tetragonal La2RhCuC (space group P4/mmm); GGA-PBEsol; bulk elastic modulus: 98 GPa
TaRu2RhAl2 (space group P4mm); GGA-PBEsol; intrinsic resistivity at 300 K: 36.1 μΩ·cm
tetragonal YCuOSe (space group P4/nmm), at 5 GPa; N12 (remark: without LO-TO splitting); top zone-centre optical mode: 547 cm-1
monoclinic Zr3TaSi4 (space group Pm); r²SCAN+SOC; DOS near E_F (about ±0.2 eV): 0.382 states/eV per atom
Ti2TaAl3 (space group P2/m); GGA-PBEsol; length of lattice vector a: 4.939 Å; unit cell dimension b: 2.803 Å; c-axis length: 6.916 Å; volumetric mass density: 6.205 g/cm3; avg. NN distance r_NN: 2.786 Å; β angle of the conventional unit cell: 91.68 degrees
trigonal CsPbO6I (space group P312); PBE0+SOC (remark: without LO-TO splitting); top zone-centre optical mode: 702 cm-1
tetragonal HfSnO4 (space group I-4m2), +1.6% biaxial strain in the (110) plane; LDA; calculated lowest direct band-gap energy E_dir: 3.132 eV
orthorhombic AgSbS (space group Pmn2_1), on the lattice of CuSbS; WC; DOS near E_F (about ±0.2 eV): 0.306 states/eV per atom
tetragonal CaNbO3 (space group I4/mcm); HISS; calculated bandgap: 0.00 eV
cubic BeTe (space group F-43m), -2.25% uniaxial strain along [110], other dimensions held; TASK; calculated bandgap: 2.88 eV [measured: unstrained BeTe (F-43m): band gap = 2.8 eV]
ScCo2Sn (space group Fm-3m); HSE06; net spin moment: 0.75 μB/atom [measured: saturation moment per atom = 0.255 μB (at 4.2 or 5 K)]
rhombohedral As2SSe2 (space group R-3m); HSE06+D3; lowest zone-center optical phonon frequency (negative if imaginary): 47.92 cm-1
MnAu5 (space group P-62m); GGA-PBEsol; net spin moment: 0.71 μB/atom
orthorhombic HfGe3Zr4N2 (space group Fmmm); r²SCAN; average volume per atom: 17.6 Å^3/atom
Ga3PSb2 (space group I-4m2), at 0.5 GPa; r²SCAN; dilatation ΔV/V: -0.797 %
orthorhombic ScGa2AlN4 (space group Pmm2); GGA-PBEsol; E_f: -1.07 eV per atom
BiAgSeS (space group P3m1); HSE06; calculated lowest direct band-gap energy E_dir: 1.301 eV
hexagonal Nb4TaCN4 (space group P-6m2); PET-OMat-S (machine-learned potential); bulk elastic modulus: 309 GPa
NbTiMo4 (space group Cmmm); SevenNet-l3i5 (machine-learned potential); lowest zone-center optical phonon frequency (negative if imaginary): 125.1 cm-1
tetragonal Ti2Ru3Al (space group P4/mmm), +2.4% biaxial strain in the (001) plane; r²SCAN (remark: without LO-TO splitting); top zone-centre optical mode: 373 cm-1
Ba2Ga3Si (space group P6/mmm), -3% biaxial strain in the (11-20) plane, other dimensions held; GGA-PBEsol; lowest zone-center optical phonon frequency (negative if imaginary): 61.83 cm-1
monoclinic Sn2Si3Ge3 (space group Pm); r²SCAN; average volume per atom: 24.6 Å^3/atom
tetragonal ZrTi2AgN (space group P4/mmm), +1% uniaxial strain along [110]; PET-OMAD-S (machine-learned potential); elastic strain energy: 0.949 meV atom⁻¹; uniaxial stress (+ tensile, − compressive): 2.090 GPa
monoclinic ScInN2 (space group C2/m); GGA-PBEsol (remark: doubtful); hole effective mass (harmonic mean over directions): 0.675 m_e
orthorhombic Nb2O5 (space group Pmmn); GGA-PBEsol; average volume per atom: 13.9 Å^3/atom [measured: Nb2O5 (C2/c): volume = 11.91 Å³/atom (diffraction)]
Mg2Hg5Se2Te5 (space group R3m); SevenNet-0 (machine-learned potential); E_f: -0.42 eV per atom
cubic BeHg3S4 (space group P-43m); WC; calculated bandgap: 0.31 eV
MgLaNi2P2 (space group P-3m1); GGA-PBEsol; second-order elastic constant C33: 138.5 GPa; second-order elastic constant C44: 70.25 GPa; polarization-averaged intraband plasma energy: 3.955 eV; intraband plasma frequency ω_p (E ∥ ab): 3.850 eV; intraband plasma energy for polarisation parallel to the c axis: 4.157 eV; ρ × λ (directional average): 14.84 10⁻¹⁶ Ω m²
tetragonal MgCoGe (space group P4/nmm), -0.75% biaxial strain in the (001) plane; GGA-PBEsol (remark: without LO-TO splitting); top zone-centre optical mode: 307 cm-1
Pt5SiAs (space group P4/mmm); r²SCAN; average volume per atom: 15.6 Å^3/atom
BeLi2Br4 (space group I-42m); GGA-PBEsol; average volume per atom: 25.8 Å^3/atom
β-cristobalite-type GeO2 (space group I-42d), -1.2% uniaxial strain along [001]; mBJ (remark: doubtful: differences from other cells or methods may come from unequal k-meshes, smearings or other settings); calculated lowest direct band-gap energy E_dir: 6.700 eV [measured: unstrained GeO2 (rutile, P42/mnm): band gap = 4.68 eV (10 K, optical absorption)]